Calculated properties

Ag4Al3 in Immm, +2% biaxial strain in the (001) plane / HISS / theoretical band gap 0.00 eV
HfInIr2 in No. 123 / TPSS / E_form -0.61 eV/atom
CuY3N2S2 in P-4m2 / DFT-r2SCAN / crystal density 4.300 g cm⁻³ / average nearest-neighbor distance ⟨d_NN⟩ 2.308 angstrom / unit cell dimension a 3.994 angstrom / unit cell dimension c 10.23 angstrom / average distance from the Y site to its 4 nearest neighbors 2.394 angstrom
LaPd4Zn in Cmmm, -3% biaxial strain in the (100) plane / DFT-HSE06 / volume 17.7 Å3/atom
TlPbI3 in I4/mcm / DFT-r2SCAN / theoretical direct band gap 1.890 eV; vs expt.: TlPbI3 (Cmcm): band gap 2.25 eV (single crystal)
InAuAs2 in P2/m / HSE03 / volume 22.6 Å3/atom
As7P5Ru3 in No. 1, under uniaxial strain of +1% in the [010] direction / DFT-HSE06 / theoretical band gap 1.44 eV
Y4MgAg in P4/mmm / DFT-r2SCAN / crystal density 4.731 g cm⁻³ / average nearest-neighbor distance ⟨d_NN⟩ 3.213 angstrom / unit cell dimension a 3.660 angstrom / unit cell dimension c 12.78 angstrom / average distance from the Y site to the atoms in its nearest-neighbour shell 3.446 angstrom
B2GaLuO6 in No. 148 / OFR2 / volume 9.9 Å3/atom
HfIn3N4 in No. 221 / DFT-r2SCAN / E_form -0.31 eV/atom
ordered Ta0.5Nb0.5 in No. 67 / PET-OMat-S (machine-learned potential) / lowest optical phonon frequency at Γ (imaginary shown as negative) 64.87 cm-1
AgCu2Al in P4/mmm / DFT-PBEsol / Θ_D (elastic) 314.5 K
BaAs2 in P21/m, on the lattice of CaAs2 / AM05 / density of states within about 0.2 eV of the Fermi energy 0.181 states/eV per atom
GeMg2PtSr in No. 107 / DFT-r2SCAN / resistivity ρ at 300 K 15.3 μΩ cm
ClLaOPbS in No. 6 / r²SCAN+rVV10 / E_form -2.18 eV/atom
AuPSr2 in No. 225 / r²SCANh / theoretical band gap 1.15 eV